Simulation summary

Crystal; Space group; System; Functional; Remark; Result; experimental value
HfSnO4; No. 115; -; GW (G0W0@LDA); -; calculated smallest direct gap 3.530 eV; -
GeSb2SeTe3; -; ultrathin sheet; PBEsol; -; calculated smallest direct gap 0.474 eV; -
VN; No. 187; same cell size and shape as NbN; r2SCAN; -; lowest optical phonon at the zone centre (negative if imaginary) 133.7 cm⁻¹; -
AsSbSeTe2; -; ultrathin sheet; HSE06; doubtful; ionization potential 5.01 eV; -
NaMg4LaAs4; No. 10; -; PBEsol+D3(BJ); doubtful: it includes the strain energy of another functional's geometry; energy of formation -0.81 eV per atom; -
BaPbF6; R-3m; -; PBEsol; -; volume 15.8 Å³ per atom; volume = 15.08 Å³/atom (diffraction)
TlAlSSe; R3m; +2.25% biaxial strain in the (0001) plane, other dimensions held; r2SCAN; -; "energy relative to the unstrained cell 9.467 meV/atom; mean in-plane stress, positive in tension 2.963 GPa"; -
InBAs2; No. 115; -; PET-OMAD-S (machine-learned potential); -; "elastic constant C44 52.90 GPa; Poisson's ratio (Hill average) 0.296; Vickers hardness (empirical estimate) 5.696 GPa; longitudinal speed of sound in a polycrystal 4.780 km/s; transverse speed of sound in a polycrystal 2.574 km/s; elastic Debye temperature 314.7 K"; -
Mo2N; No. 166; +1.12% shear, axes [0001] and [1-100]; PBEsol; -; "mean distance to the nearest neighbour 2.121 Å; shortest distance from N to its first shell of neighbours 2.121 Å; longest distance from N to its first shell of neighbours 2.127 Å"; -
cristobalite-type GeO2; No. 92; -; MACE-MPA-0 (machine-learned potential); -; energy of formation -1.79 eV per atom; GeO2 (phase not stated): formation enthalpy = -551 kJ/mol (298 K)
SrPbSn2O6; I-42m; -1% uniaxial strain along [110]; SevenNet-0 (machine-learned potential); -; "energy relative to the unstrained cell 0.810 meV/atom; uniaxial stress, positive in tension -1.877 GPa"; -
NbPI; No. 187; -; PBE+D3(BJ); -; energy of formation -0.32 eV per atom; -
Ru4Ir3; P3m1; +1.5% uniaxial strain along [11-20]; CHGNet 0.3.0 (machine-learned potential); -; volume 14.2 Å³ per atom; -
Ga2SbCl; No. 166; -; PBEsol; -; volume 24.0 Å³ per atom; -
ordered Ga0.75Al0.25N; No. 166; -; MACE-MPA-0 (machine-learned potential); -; volume 9.4 Å³ per atom; -
TiSi3O8; No. 115; +1% uniaxial strain parallel to [001]; r2SCAN; -; volume 18.6 Å³ per atom; -